Calculated properties

We ran LDA on SnGe3S4 in Pmmm (at 0.5 GPa) and found that its cell volume per atom is 19.6 Å^3/atom.
When AgCuInGaSe₄ in No. 82 ((100)-plane biaxial strain: +3%) is calculated with SOGGA, the strain energy is 7.296 meV per atom and the mean in-plane stress (negative in compression) is 1.630 GPa.
When TaRh₃Co₃Al intermetallic in No. 38 is calculated with HSE06, the formation energy per atom is -0.12 eV per atom.
When CdZn₄Se₄Te in No. 160 is calculated with WC, the calculated energy band gap is 0.00 eV.
When ZrWSnS6 in P3m1 is calculated with rev-vdW-DF2, the formation energy per atom is -0.89 eV per atom.
When Pb5CdSeTe5 in P3m1 (-2.4% biaxial strain in the (0001) plane, other dimensions held) is calculated with HSE03, the calculated smallest direct gap is 0.932 eV.
We ran vdW-DF-C09 on La₂PdCuO₆ (lanthanum palladium copper oxide) in No. 148 (remark: doubtful: it includes the strain energy of another functional's geometry) and found that its formation energy per atom is -2.28 eV per atom.
We ran r2SCAN0 on C₆H₈N₂O₂ in No. 14 ((010)-plane biaxial strain: -2%) and found that its calculated smallest direct gap is 4.145 eV.
When InGaSSe in No. 31 is calculated with r2SCAN, the calculated energy band gap is 1.84 eV.
When SnSi₃O₈ in No. 5 ((001)-plane biaxial strain: +1.5%) is calculated with PBEsol, the strain energy is 0.273 meV per atom and the mean in-plane stress (negative in compression) is 0.450 GPa.
We ran PBEsol on Ca3SeTe2 in P-3m1 and found that its harmonic mean of the directional hole effective masses is 0.332 m_e, its polycrystalline shear modulus in the Voigt-Reuss-Hill approximation is 28.00 GPa, its Young's modulus (Voigt–Reuss–Hill average) is 69.27 GPa, its elastic stiffness coefficient c11 is 78.61 GPa and its elastic stiffness coefficient c12 is 22.96 GPa.
In the lab, TiRuSi (Ima2) shows a volume of 14.16 Å³/atom (diffraction). We ran PET-MAD-S 1.6 (machine-learned potential) on TiRuSi (titanium ruthenium silicide) in No. 62 and found that its cell volume per atom is 14.4 Å^3/atom.
When Fe₂Ga₂O₅ (iron gallium oxide) in No. 164 (ferromagnetically ordered) is calculated with r2SCAN+rVV10, the cell volume per atom is 10.8 Å^3/atom.
We ran MN15-L on RbCaRhF₆ (rubidium calcium rhodium fluoride) in No. 216 and found that its electron effective mass is 1.45 m_e.
We ran r2SCAN on Hg₃Zn₅S₆Se₂ in No. 156 and found that its formation energy per atom is -0.63 eV per atom.
When NaLaHf₂O₆ (sodium lanthanum hafnium oxide) in No. 146 is calculated with PBEsol, the density is 7.801 g/cm³, the avg. NN distance r_NN is 2.118 Å, the lattice parameter a is 5.689 Å, the lattice constant c is 14.01 Å and the average nearest-neighbor distance at the 6-coordinate Hf site is 2.069 Å.
We ran r2SCAN on InAlPSb in No. 11 ((001)-plane biaxial strain: -2%) and found that its density of electronic states g(E) within roughly 0.2 eV on either side of the Fermi level is 0.282 states/eV per atom and its mean in-plane stress (negative in compression) is -2.320 GPa.
We ran PBEsol on La₆FeCoC₈ (lanthanum iron cobalt carbide) in No. 2 and found that its density of electronic states g(E) within roughly 0.4 eV on either side of the Fermi level is 0.457 states/eV per atom.
When Mg₂Al₂Se₅ (magnesium aluminum selenide) in No. 164 is calculated with PBEsol+D3(BJ), the calculated energy band gap is 1.20 eV.
In the lab, unstrained CdSiO3 (P21/c) shows a volume of 12.62 Å³/atom (293 K, diffraction). We ran r2SCAN on CdSiO3 in P21/c (-2% uniaxial strain along [010]) and found that its cell volume per atom is 12.6 Å^3/atom.
We ran PBEsol on YSH in No. 187 and found that its calculated smallest direct gap is 1.987 eV.
When Mg₂LuAu₂Ga₂ intermetallic in No. 166 is calculated with PET-OMat-S (machine-learned potential), the cell volume per atom is 19.7 Å^3/atom.
When In₂Al₅P₆As in No. 160 ((11-20)-plane biaxial strain: +1.5%) is calculated with HSE06, the cell volume per atom is 22.7 Å^3/atom.
When Ca4P2HBr in R-3m is calculated with r2SCAN, the bulk modulus B_0 is 33 GPa.